First-principles data

LuP3O9 (lutetium metaphosphate) (space group Cc, monoclinic) was studied in DFT (r2SCAN), where its volume per atom equals 14.3 Å^3/atom. Experiment gives LuP3O9 (R-3) a volume of 14.67 Å³/atom (100 K, diffraction).

C17H10F6N2NiOS2 (space group P-1) was studied in r2SCAN+rVV10, where its volume per atom equals 11.0 Å^3/atom.

SrCa5Po6 (space group C2/m) was studied in r2SCAN+rVV10, where its volume per atom equals 35.2 Å^3/atom.

C6H15NO4 (space group P-3, trigonal) was studied in r2SCAN+rVV10, where its volume per atom equals 7.2 Å^3/atom. Measurements on it find a volume of 7.64 Å³/atom (300 K, diffraction).